ZnV2O4 (R3m), spins ferromagnetic
functional: MS1
density of states within about 0.4 eV of the Fermi level: 0.590 states/eV per atom
spin polarisation near the Fermi level: 35.56 %
largest spin moment on one atom: 1.916 μB
experiment: ZnV2O4 (phase not stated): ordered moment 0.8 μB (for V, 4.2 K)

V2ReAl (P4_2/mmc)
functional: r²SCAN
density: 9.510 g/cm³
mean distance to the nearest neighbour: 2.456 Å
lattice constant a: 4.725 Å
lattice constant c: 4.928 Å
mean distance from the Re site to its 14 nearest neighbours: 2.779 Å

C24H15F6O8BiS8 (P-1)
functional: LDA
calculated band gap: 0.4 eV

AgAlGeS4 (I-4), +2% uniaxial strain along [001], other dimensions held
functional: TASK
median energy of the optical transitions: 7.431 eV

PdTe (Fm-3m)
functional: PET-OMAD-S (machine-learned potential)
shear modulus (Hill average): 28.00 GPa
Young's modulus (Hill average): 77.40 GPa
energy relative to the P63/mmc structure: 97.02 meV/atom
Poisson's ratio (Hill average): 0.382

Hg2ZnSSe2 (Cmc2_1)
functional: r²SCAN
volume: 26 Å³/atom

Co3CuSn4 (P3m1)
functional: LDA
calculated band gap: 0.0 eV

Ir5Ni3 (I-4m2), -2.4% biaxial strain in the (001) plane, other dimensions held
functional: HSE06
calculated band gap: 0.0 eV

Mg4NiRhPd2Sb4 (I222)
functional: PET-OMat-S (machine-learned potential)
bulk modulus: 72 GPa

willemite-II Si3N4 (I-43d), +0.5% biaxial strain in the (001) plane
functional: r²SCAN
volume: 10 Å³/atom
experiment: unstrained Si3N4 (P63/m): volume 10.40 Å³/atom (295 K, diffraction)

In2AlAs3 (P-3m1)
functional: RPA@r²SCAN
remark: doubtful: it includes the strain energy of another functional's geometry
energy of formation: -0.2 eV/atom

SnHgSe2, sheet
functional: HSE06@PBE
remark: doubtful
ionization energy: 5.3 eV

Zr2VNiGe2 (P-4m2)
functional: PBEsol
volume: 16 Å³/atom

C6H9N3S2 (P21), +2.4% biaxial strain in the (001) plane, other dimensions held
functional: r²SCAN+D3(BJ)
mean distance to the nearest neighbour: 1.177 Å
shortest distance from S to its first shell of neighbours: 1.676 Å
longest distance from S to its first shell of neighbours: 1.677 Å

Au2CdGeS4 (Amm2)
functional: PBEsol
energy of formation: -0.1 eV/atom

C24H16N2 (P2_1/c)
functional: LDA
remark: doubtful: it includes the strain energy of another functional's geometry
energy of formation: 0.0 eV/atom

1T-HfSe2 (P-3m1), -1.5% uniaxial strain along [0001]
functional: r²SCAN+D3(BJ)
mean electron mass: 0.49 m_e

VRu2Zn (Fm-3m)
functional: SCAN
volume: 13 Å³/atom

SiC (P3m1), +2% uniaxial strain along [1-100], other dimensions held
functional: GFN1-xTB (tight binding)
mean electron mass: 0.61 m_e
experiment: unstrained SiC (α, wurtzite, P63mc): electron mass 0.6 m_e

Mo2Co3Si4 (Imm2), +2.4% biaxial strain in the (001) plane
functional: mBEEF
density of states within about 0.2 eV of the Fermi level: 0.715 states/eV per atom

Hf3TaSe8 (P-3m1)
functional: rev-vdW-DF2
density of states within about 0.4 eV of the Fermi level: 0.257 states/eV per atom

Ti2TaSn (P4_2/mmc), +2% biaxial strain in the (001) plane
functional: r²SCAN+SOC
density of states within about 0.2 eV of the Fermi level: 1.547 states/eV per atom
energy relative to the unstrained cell: 12.05 meV/atom
mean in-plane stress, positive in tension: 5.003 GPa

Hf3VO8 (R-3m)
functional: AM05
density of states within about 0.4 eV of the Fermi level: 0.197 states/eV per atom
spin polarisation near the Fermi level: 99.96 %
largest spin moment on one atom: 1.052 μB

HfZrSe6 (Pm), on the lattice of HfZrS6
functional: r²SCAN+D3(BJ)
mean distance to the nearest neighbour: 2.570 Å
mean distance from the Se site to its first shell of neighbours: 2.637 Å

Pb3SnHf2O9 (P4/mmm), at 1.5 GPa
functional: SCAN
remark: doubtful
hole mass (harmonic mean over directions): 1.707 m_e

FeIr3Ga2 (P4/mmm), +1% biaxial strain in the (110) plane
functional: PBEsol
density of states within about 0.2 eV of the Fermi level: 0.497 states/eV per atom
spin polarisation near the Fermi level: -49.57 %
largest spin moment on one atom: 3.027 μB
energy relative to the unstrained cell: 3.151 meV/atom
mean in-plane stress, positive in tension: 3.802 GPa

Ag3SbO4 (C2/c), on the lattice of Ag3AsO4
functional: PBEsol
density of states within about 0.4 eV of the Fermi level: 0.265 states/eV per atom

Cu2Ga2STe3 (Pc), P1 order with 42% unlike pairs
functional: PBEsol
energy relative to the C2 order: 8.066 meV/atom

wurtzite InSb, -2.4% uniaxial strain along [0001]
functional: LDA (VWN)
calculated band gap: 0.0 eV
experiment: unstrained InSb (sphalerite, F-43m): band gap 0.17 eV (300 K, direct)

MgCdSn2O4 (Cmmm)
functional: EV93
density of states within about 0.2 eV of the Fermi level: 0.164 states/eV per atom

ScAuAl (P-62c), -1.6% biaxial strain in the (10-10) plane
functional: HSE06
volume: 18 Å³/atom

Mg3ZnV2O8 (R-3m), +2.4% uniaxial strain along [0001]
functional: PBE0
net moment: 0.1 μB/atom